DFT (LDA) predicts that LiO2Cl [Cmcm] (remark: doubtful: it relaxed to a cell whose proportions differ from the given one's by over 8%) has a volume of 12.4 A^3/atom. Experimentally, LiO2Cl (P42/ncm) has a volume of 14.35 Å³/atom (293 K, diffraction).
hybrid DFT (HSE06) gives C₂GeSTi₄ [P6̄m2] (on the lattice of Hf4GeC2S) a DOS near E_F (about ±0.2 eV) of 0.404 states/eV per atom.
DFT-PBEsol gives CaO₆Sc₂Zr [R3] (at 5 GPa) a softest optical mode frequency at q = 0 (negative if unstable) of 181.0 cm^-1, a mean high-frequency relative permittivity of 4.578, a static refractive index n(0) averaged over directions of 2.140 and an optical birefringence (extraordinary minus ordinary) of -0.079.
HSE12 predicts that MgPb₂Sn₂Te₅ [Imm2] has a volume of 32.0 A^3/atom.
hybrid DFT (HSE06) gives In2Al2PBi3 [P3m1] a volume of 31.8 A^3/atom.
DFT (r2SCAN) gives SbSnV₆ [Pm3̄] a DOS near E_F (about ±0.2 eV) of 1.022 states/eV per atom.
hybrid DFT (HSE06) gives Cd₃LiO₄Rb [Cm] a ΔH_f of -1.21 eV/atom.
TASK predicts that CCaFLiO₃ [P6̄m2] has an electron effective mass of 1.59 m_e.
r2SCAN+SOC gives HgMgPbSnTe₄ [P2/m] a volume of 30.5 A^3/atom.
DFT-PBEsol predicts that RuTiV₂ [F4̄3m] (at 9 GPa) has a volume of 13.0 A^3/atom.
r2SCAN+SOC gives Mn2Ge [P63/mmc] (-1% biaxial strain in the (0001) plane) a DOS near E_F (about ±0.2 eV) of 0.447 states/eV per atom, a largest local magnetic moment (spin contribution) of 3.359 μB and a largest orbital moment magnitude on any atom of 0.014 μB.
r2SCAN+D3(BJ) predicts that Hf₃Se₆Te₂Zr [P2/m] has a volume of 26.9 A^3/atom.
DFT (r2SCAN) gives AgCuHgSe₂SnTe₂ [C2] a D_calc of 6.434 g/cc, a mean nearest-neighbour (NN) spacing of 2.551 Å, a lattice parameter a of 8.746 Å, a b lattice parameter of 12.05 Å, a lattice parameter c of 6.191 Å and a lattice angle β of the conventional cell of 134.4 °.
DFT-PBEsol predicts that Ga2Al3P5 [Cm] has a volume of 20.3 A^3/atom.
DFT-PBEsol predicts that AlCu₂Pt [P4/mmm] has a volume of 12.9 A^3/atom.
DFT (LDA) gives LaO₆PtSb [P312] (-1.6% biaxial strain in the (0001) plane) a volume of 13.2 A^3/atom.